AlCHfNb (space group No. 164), ordered P-3m1 structure with 17% unlike-atom pairs by DFT-PBE (remark: doubtful) -> E_rel (reference: P-3m1 ordering, 0% unlike pairs) -6.123 meV/atom
cuprite (Cu2O), +1.2% equibiaxial strain in (001) by DFT-PBEsol -> mean atomic volume 12.6 A^3/atom [measured: unstrained Cu2O (Pn-3m): volume = 12.96 Å³/atom (diffraction)]
Ba2SrTi3O9 (space group Cmmm), +1.6% uniaxial strain along [100], other dimensions held by DFT-PBEsol -> hole eff. mass (directional harmonic avg.) 1.181 m0, energy relative to the unstrained structure 2.946 meV/atom, uniaxial normal stress (compression negative) 5.179 GPa
AuCa2Ge (space group No. 38) by PET-OMat-S (machine-learned potential) -> mean atomic volume 25.1 A^3/atom